DFT results

matlockite-type CaFI by PBE -> average volume per atom 26.7 Å^3/atom
Be2 Ge1 O6 Ti1 (R3) by PBE -> average volume per atom 9.9 Å^3/atom
Ge1 N8 Si2 Sn3 (Pm), (100) plane strained biaxially by -0.75% by PET-OMAD-S+D3(BJ) (machine-learned potential) -> average volume per atom 13.0 Å^3/atom
Ga1 In1 Se2 (I222) by r2SCAN -> average volume per atom 26.1 Å^3/atom
Au1 In1 O1 (P-42m) by PBEsol -> average volume per atom 19.6 Å^3/atom
MgCuSn (F-43m) by MS2 -> average volume per atom 19.4 Å^3/atom; vs expt.: volume 20.09 Å³/atom (diffraction)
Se1 Te1 W1 (P6_3mc), (0001) plane strained biaxially by +1.5% by r²SCAN+D3(BJ) -> average volume per atom 23.4 Å^3/atom
Mo1 Se1 Te1 (R3m), (0001) plane strained biaxially by -1.2% by optB86b-vdW -> average volume per atom 22.4 Å^3/atom
Mn3 N1 Rh1 (Pm-3m), (001) plane strained biaxially by +2.4% by SevenNet-0 (machine-learned potential) -> average volume per atom 12.1 Å^3/atom
Ga2 In1 N3 (I-4m2) by r2SCAN -> average volume per atom 12.7 Å^3/atom
Ag1 Cu1 (P4/mmm) by r2SCAN -> average volume per atom 14.4 Å^3/atom
Ge3 N2 O3 (Cmc2_1) by MACE-MPA-0 (machine-learned potential) -> average volume per atom 11.3 Å^3/atom
Ge1 Sc2 Se1 Te3 (Imm2), ε_[001] = -0.75%, uniaxial by MACE-MPA-0 (machine-learned potential) -> average volume per atom 28.5 Å^3/atom
Ni1 Si2 Ti1 (P4/mmm) by PBEsol -> average volume per atom 12.4 Å^3/atom
Bi2 Y1 (Cmce) by PBEsol -> average volume per atom 29.6 Å^3/atom
Al1 Fe2 Mn1 (I4/mmm), (100) plane strained biaxially by +1.5% by SevenNet-l3i5 (machine-learned potential) -> average volume per atom 11.7 Å^3/atom
Ge1 N4 Si1 Sn1 (Pm), (100) plane strained biaxially by -1.5% by SevenNet-l3i5 (machine-learned potential) -> average volume per atom 13.0 Å^3/atom
Au1 In2 Sb3 (P-3m1) by r2SCAN -> average volume per atom 26.7 Å^3/atom
Hg3 S1 Te2 (I4/mmm), at 3 gigapascals by r2SCAN -> average volume per atom 25.0 Å^3/atom
Cu6 Sb1 Sn1 (Pmm2), ε_[001] = +1.5%, uniaxial by PBE+D3 -> average volume per atom 14.1 Å^3/atom
ilmenite-type LiAsO3 (R-3), -0.8% biaxial strain in the (0001) plane by PBEsol -> average volume per atom 9.5 Å^3/atom; vs expt.: unstrained LiAsO3 (R-3): volume 9.48 Å³/atom (diffraction)
marcasite-type iron diphosphide (Pnnm) by PBEsol -> average volume per atom 12.3 Å^3/atom
Ge1 Si2 (Cm), ε_[100] = +1%, uniaxial by GFN1-xTB (tight binding) -> average volume per atom 22.9 Å^3/atom
α-quartz silicon(IV) oxide, (0001) plane strained biaxially by -2% by PBE+D3(BJ) -> average volume per atom 12.2 Å^3/atom; vs expt.: unstrained SiO2 (P3121): volume 12.58 Å³/atom (diffraction)
w-indium mononitride, (0001) plane strained biaxially by +1% by GFN1-xTB (tight binding) -> average volume per atom 17.6 Å^3/atom; vs expt.: unstrained InN (P63mc): volume 15.39 Å³/atom (diffraction)
willemite-II trisilicon tetranitride, ε_[001] = -1.5%, uniaxial by PET-OMAD-S (machine-learned potential) -> average volume per atom 9.6 Å^3/atom; vs expt.: unstrained Si3N4 (P63/m): volume 10.40 Å³/atom (295 K, diffraction)
HgTiNSb (P3m1) by PBE -> average volume per atom 24.3 Å^3/atom
zinc-blende gallium monophosphide by AM05 -> average volume per atom 20.5 Å^3/atom; vs expt.: volume 20.24 Å³/atom (diffraction)
Fe3 Mn1 (P4/mmm), (110) plane strained biaxially by -2% by SevenNet-l3i5 (machine-learned potential) (remark: doubtful: it relaxed to a cell whose proportions differ from the given one's by over 8%) -> average volume per atom 11.1 Å^3/atom
Al2 Mn2 Pb1 Sn1 (P4mm) by LDA -> average volume per atom 16.8 Å^3/atom
Co4 Gd1 Mg1 (F-43m) by PBEsol (remark: not the ground state) -> average volume per atom 13.8 Å^3/atom
Mg2 Se1 Te3 Zn2 (Pm) by MACE-MPA-0 (machine-learned potential) -> average volume per atom 30.6 Å^3/atom